DFT results

Task: estimate the LDA result for chalcopyrite cadmium germanium arsenide (at 2 gigapascals) (remark: without LO-TO splitting).
Answer: highest Γ-point phonon frequency 275 1/cm
In experiments on CdGeAs2 (I-42d) at ambient pressure, the highest zone-centre phonon is 273.7 cm⁻¹ (room-temperature micro-Raman).

Task: estimate the PBEsol+D3(BJ)-ATM+SOC result for cubic barium disilicide (remark: without LO-TO splitting).
Answer: highest Γ-point phonon frequency 394 1/cm
Experiment gives BaSi2 (orthorhombic, Pnma) a highest zone-centre phonon of 486 cm⁻¹ (film, Raman microscopy).